DFT-PBEsol gives AgZnCdAlS$_4$ (I$\bar{4}$) a static dielectric constant of 9.1.
DFT-PBEsol predicts that BeCd$_3$Te$_3$Se (R3m) (remark: doubtful) has a static dielectric constant of 11.3.
DFT-r2SCAN gives Bi$_6$O$_8$S (R$\bar{3}$) a static dielectric constant of 32.6.
DFT-PBEsol predicts that Cs$_3$RbPd$_2$H$_4$ (Amm2) (remark: doubtful) has a static dielectric constant of 10.8.
DFT-PBEsol gives Cd$_2$Si$_2$P$_3$As (C2) (remark: doubtful) a static dielectric constant of 14.0.
DFT-PBEsol gives cubic AlSb (remark: doubtful) a static dielectric constant of 13.2. As measured, it has a static permittivity of 11.6.
DFT-PBEsol predicts that Sc2GaF9 (P-3m1) has a static dielectric constant of 7.3.
DFT-PBEsol gives ordered CdSe$_{0.25}$S$_{0.75}$ (P$\bar{4}$3m) (remark: doubtful) a static dielectric constant of 10.8.
DFT-PBEsol gives KGaPH (P3m1) a static dielectric constant of 10.0.
DFT-PBEsol predicts that YCuSe2 (P2/m) (remark: doubtful) has a static dielectric constant of 17.7.
DFT-PBEsol predicts that CdZn$_3$S$_2$Se$_2$ (Amm2) (remark: doubtful) has a static dielectric constant of 10.1.
DFT-PBEsol predicts that CaCd2TeO6 (R3) has a static dielectric constant of 13.0.
DFT-PBEsol predicts that Ag$_2$Al$_2$S$_3$Te (C2) has a static dielectric constant of 9.3.
DFT-PBEsol predicts that AgZnPS4 (I-4) has a static dielectric constant of 9.1.
DFT-PBEsol gives KNaSrCaBr6 (R3) a static dielectric constant of 6.5.
DFT-PBEsol gives ordered ZnTe$_{0.5}$S$_{0.5}$ (P$\bar{4}$m2) (remark: doubtful) a static dielectric constant of 10.9.
DFT-PBEsol predicts that K$_3$ZnH$_5$ (I4/mcm) has a static dielectric constant of 8.4.
r²SCAN+D3(BJ) predicts that Ba$_2$SrO$_3$ (Immm) has a static dielectric constant of 37.2.
DFT-PBEsol predicts that MgHg$_2$S$_3$ (Cmc2$_1$) (remark: doubtful) has a static dielectric constant of 13.9.
DFT-PBEsol gives Zn2GeO4 (R-3) a static dielectric constant of 8.6. In experiments on it, the static permittivity is 7.02 (polycrystal, infrared dispersion analysis).
DFT-PBEsol gives YNbN$_2$O (Ima2) a static dielectric constant of 136.6.
DFT-PBEsol predicts that Mg2GeSe4 (I-42m) has a static dielectric constant of 8.3.
DFT-PBEsol gives Cs$_3$Au$_2$Br (P4/mmm) a static dielectric constant of 8.7.
DFT-PBEsol predicts that KO$_3$I (P2$_1$/m) has a static dielectric constant of 7.2. When it is measured, the static permittivity is 16.9 (monoclinic, at 2 MHz).